DFT results

ordered HfCuGe0.5Si0.5As (#115) was studied in AM05, where its volume equals 15.6 Å³/atom.

ordered LaNiSn0.5Si0.5N (#99) was studied in HSE06 hybrid DFT, where its volume equals 16.5 Å³/atom.

Within MACE-MPA-0 (machine-learned potential), ordered CdSe0.125Te0.875 (#42) is found to have a volume of 35.9 Å³/atom.

Within HISS, Zr2Fe2Cu (C2/c) is found to have a volume of 15.5 Å³/atom.

C20H10F8O4 (P-1) was studied in DFT-LDA, where its volume equals 9.6 Å³/atom. Measurements on it find a volume of 11.25 Å³/atom (203 K, diffraction).

Within GGA-PBEsol, Y2CrNiGe4 (#38) (remark: not the ground state) is found to have a volume of 18.1 Å³/atom.

Ba2Pt4Sn3Bi (P-4m2) was studied in DFT-LDA, where its volume equals 23.7 Å³/atom.

Cu2MgGeSe4 (I-4) was studied in SG4, where its volume equals 22.2 Å³/atom.

Ga6BN2As5 (#8) was studied in GGA-PBEsol, where its volume equals 17.7 Å³/atom.

Within r2SCAN meta-GGA, PdNi3GeSi3 (#146) is found to have a volume of 12.3 Å³/atom.

Within MACE-MPA-0 (machine-learned potential), CdSnZn2O4 (#25) (remark: doubtful: it relaxed to a cell whose proportions differ from the given one's by over 8%) is found to have a volume of 19.3 Å³/atom.

Within r2SCAN meta-GGA, ordered HgCuS1.5Te0.5 (#8) is found to have a volume of 23.1 Å³/atom.

Cr2Ni2C (#166) was studied in vdW-DF2, where its volume equals 11.1 Å³/atom.

Within r2SCAN-L, Te (#152) is found to have a volume of 36.6 Å³/atom. Measurements on Te (P3121) find a volume of 33.77 Å³/atom (diffraction).

Nb2CrAg (#123) was studied in MACE-MPA-0 (machine-learned potential), where its volume equals 16.5 Å³/atom.

Within EAM (force field), Au7Ag2 (#162) is found to have a volume of 16.9 Å³/atom.

Within GGA-PBEsol, Rh2NiAl4 (R-3m) is found to have a volume of 14.1 Å³/atom.

Within GGA-PBEsol, SiO2 (P212121) (+2% biaxial strain in the (010) plane) is found to have a volume of 15.6 Å³/atom. Experimentally, unstrained SiO2 (P3221) has a volume of 12.57 Å³/atom (diffraction).

CTe2 (#72) (at 6 GPa) was studied in r2SCAN+D4, where its volume equals 21.5 Å³/atom.

Within PET-OMat-S (machine-learned potential), InAg2Sn4 (#12) is found to have a volume of 25.9 Å³/atom.

Within GGA-PBEsol, Co3AuIn5Sn3 (#8) is found to have a volume of 20.0 Å³/atom.

ordered La2Sn0.5Si0.5Ge2 (#83) was studied in r2SCAN meta-GGA, where its volume equals 25.5 Å³/atom.

Within r2SCAN meta-GGA, MgCd2Hg2Te5 (I-4m2) is found to have a volume of 35.1 Å³/atom.

Sc4AsSe3 (Cmmm) was studied in SevenNet-l3i5 (machine-learned potential), where its volume equals 20.6 Å³/atom.